DFT results

Crystal; Space group; Case; expt.; Functional; Remark; Result
ZrLi2RbKTe4; #3; -; -; DFT (r2SCAN); -; mean atomic volume 36 Å³/atom
NaSe3; #44; -; -; DFT-PBEsol; without LO-TO splitting; highest-frequency Γ mode without LO–TO splitting 255 cm-1
NiRbSe2; #119; -; -; PET-OMat-S (machine-learned potential); -; softest optical mode frequency at q = 0 (negative if unstable) 79.25 cm-1
InZr3B4; #47; -; -; hybrid DFT (HSE06); -; "DOS within ~0.2 eV of E_F 0.258 states/eV per atom; VRH shear modulus G 108.9 GPa; Young's modulus (Voigt–Reuss–Hill average) 265.3 GPa; ν_VRH 0.218; v_L (polycrystal) 6.626 km/s; transverse sound velocity v_t of the polycrystalline aggregate 3.978 km/s"
Cd2Hg2SeTe3; P3m1; -; -; DFT (LDA); -; bulk modulus 47 GPa
LaBaF5; #15; -; -; BEEF-vdW; -; mean atomic volume 17 Å³/atom
ilmenite-type magnesium metagermanate; #148; -; -; DFT (r2SCAN); -; "VRH shear modulus G 110.3 GPa; Young's modulus (Voigt–Reuss–Hill average) 277.4 GPa; stiffness matrix element C11 386.9 GPa; stiffness matrix element C12 144.8 GPa; stiffness matrix element C13 89.02 GPa; stiffness matrix element C33 318.5 GPa"
Nb4AsP3; #8; -; -; DFT-PBEsol; -; "DOS within ~0.4 eV of E_F 0.265 states/eV per atom; VRH shear modulus G 111.4 GPa; Young's modulus (Voigt–Reuss–Hill average) 280.9 GPa; ν_VRH 0.261; v_L (polycrystal) 7.005 km/s; transverse sound velocity v_t of the polycrystalline aggregate 3.982 km/s"
Si3GeN4O2; #1; -; -; DFT-PBEsol; -; "direction-averaged optical dielectric constant 3.578; n_avg (long-wavelength limit, mean over directions) 1.892"
hexagonal-diamond germanium; #194; (0001) biaxial strain, ε_∥ = +2.4%, ε_⊥ = 0; -; DFT (r2SCAN); doubtful; total energy per atom referenced to zero strain 13.18 meV per atom
Lu3O4Br; #123; -; -; DFT (r2SCAN); without LO-TO splitting; highest-frequency Γ mode without LO–TO splitting 573 cm-1
A15 IrV3; -; under uniaxial strain of -3% in the [001] direction; -; DFT (r2SCAN); -; "DOS within ~0.2 eV of E_F 0.542 states/eV per atom; total energy per atom referenced to zero strain 17.13 meV per atom; uniaxial stress σ (positive in tension) -13.63 GPa"
SnCa3F2; #63; under biaxial strain of +0.8% in the (001) plane; -; DFT (r2SCAN); without LO-TO splitting; highest-frequency Γ mode without LO–TO splitting 407 cm-1
AlIn2N3; #156; under biaxial strain of -2% in the (0001) plane; -; DFT-PBEsol; without LO-TO splitting; highest-frequency Γ mode without LO–TO splitting 752 cm-1
MoWS4; #38; -; -; GFN1-xTB (tight binding); "doubtful: it relaxed to a cell whose proportions differ from the given one's by over 8%; without LO-TO splitting"; highest-frequency Γ mode without LO–TO splitting 430 cm-1
YOF (yttrium oxyfluoride); #129; -; YOF (R-3m): volume = 13.10 Å³/atom (diffraction); DFT (r2SCAN); -; mean atomic volume 12 Å³/atom